DFT results

Calculations on PdHf₂As₄ [P4̄m2, tetragonal] (shear strain of +2.25% between the [110] and [001] directions) with TPSS yield a computed band-gap energy of 0.00 eV.
Calculations on Ga₄TaZr [P6/mmm, hexagonal] (with the lattice vectors of ZrScGa₄) with r²SCAN+SOC yield a computed band-gap energy of 0.00 eV.
Calculations on SnCa₂Sr₄GeSe₈ [C2/m, monoclinic] (shear strain of +2.4% between the [001] and [010] directions) with HSE06 yield a computed band-gap energy of 2.28 eV.
With N12, we obtain for L12 Co₃Nb [Pm3̄m, cubic] (+0.8% strain applied along the [001] axis) a computed band-gap energy of 0.00 eV.
With HSE06, we obtain for W₂MoSe₃Te₃ [P3m1, trigonal] (under an applied pressure of 2 GPa) a computed band-gap energy of 0.00 eV.
With PBEsol+SOC, we obtain for Pd₂FeMn [I4/mmm, tetragonal] (remark: not the ground state) a computed band-gap energy of 0.00 eV.
With PBE0, we obtain for Pb₂FeMn₃F₁₂ [C2, monoclinic] a computed band-gap energy of 4.00 eV.
With rev-vdW-DF2, we obtain for AuAgCl₄ [C2/m, monoclinic] a computed band-gap energy of 0.48 eV.
Calculations on TaS2 [Fmm2] (on the lattice of TaSe2) with r²SCAN+D3(BJ)-ATM yield a computed band-gap energy of 0.00 eV.
Calculations on Be₂Cd₃S₅ [Imm2, orthorhombic] with DD-r²SCANH yield a computed band-gap energy of 3.34 eV.
Calculations on Au₂CaGeS₂Se₂ [C2, monoclinic] (biaxial ε∥ = -2.4%, (100) plane) with PBE0 yield a computed band-gap energy of 2.68 eV.
Calculations on C₇H₄Cl₂O [P2₁, monoclinic] (biaxial ε∥ = -3%, (001) plane) with r²SCAN+D3(BJ) yield a computed band-gap energy of 2.79 eV.
With DD-RSH-CAM, we obtain for chalcopyrite CuBSe₂ (under an applied pressure of 6 GPa) a computed band-gap energy of 2.44 eV.
Calculations on SnInTe [R3̄m, rhombohedral] with HSE06+D3(BJ) yield a computed band-gap energy of 0.30 eV.
Calculations on Ni₃Pt₂Fe₂ [Cmmm, orthorhombic] (+1% strain applied along the [100] axis) with PBEsol+DMFT yield a computed band-gap energy of 0.00 eV.
Calculations on wurtzite MnTe (biaxial ε∥ = +2%, (101̄0) plane) with LDA (remark: not the ground state) yield a computed band-gap energy of 0.00 eV. As measured, MnTe (P63mc) has a band gap of 2.4 eV (film, UV-Vis absorption).
With GW (G0W0 from r²SCAN), we obtain for CSe₂ [R3̄c, rhombohedral] (under an applied pressure of 1 GPa) a computed band-gap energy of 3.97 eV.
Calculations on Mg₃N₂ [P6₃/mmc, hexagonal] with SCAN+rVV10 yield a computed band-gap energy of 1.93 eV. Experimentally, Mg3N2 (anti-bixbyite, Ia-3) has a band gap of 2.8 eV.
Calculations on SnInO₃ [P3̄1m, trigonal] with HSE12 yield a computed band-gap energy of 2.59 eV.
Calculations on Ni₂PtAl₅ [I4/mmm, tetragonal] (with the lattice vectors of Fe₅PtNi₂) with PBEsol+DMFT yield a computed band-gap energy of 0.00 eV.
Calculations on Ge₃PO₄F₃ [R3, rhombohedral] with rev-vdW-DF2 yield a computed band-gap energy of 4.34 eV.
Calculations on MnHgNa₂Cl₆ [R3, rhombohedral] (NM calculation) with r²SCAN yield a computed band-gap energy of 0.00 eV.
With B3LYP, we obtain for Sc₂Ba₂S₅ [Ima2, orthorhombic] a computed band-gap energy of 2.91 eV.
Calculations on AlCrF₆ [Fm3̄m, cubic] with r²SCAN yield a computed band-gap energy of 3.04 eV.
Calculations on Zr₄C₂NO [P1̄, triclinic] with HSE06 yield a computed band-gap energy of 0.00 eV.
Calculations on Sn₂InCu₈ [C2/m, monoclinic] with r²SCAN yield a computed band-gap energy of 0.00 eV.
With PBEsol, we obtain for InZn₂Gd₂ [P4/mbm, tetragonal] a computed band-gap energy of 0.00 eV.
With WC, we obtain for Al₂Ti₂C₃ [C2/m, monoclinic] (with the lattice vectors of Hf₂Al₂C₃) a computed band-gap energy of 0.00 eV.
Calculations on Nb₃TiSi₂Sn₂ [P6̄m2, hexagonal] with optB88-vdW yield a computed band-gap energy of 0.00 eV.
Calculations on SnNbHf₂S₈ [P2/m, monoclinic] with HISS+SOC yield a computed band-gap energy of 0.00 eV.
Calculations on MnCr2SiSe6 [R3] (+2% biaxial strain in the (0001) plane) with HSE06 yield a computed band-gap energy of 0.79 eV.
With PBEsol, we obtain for NpSi [P21/m] a computed band-gap energy of 0.00 eV.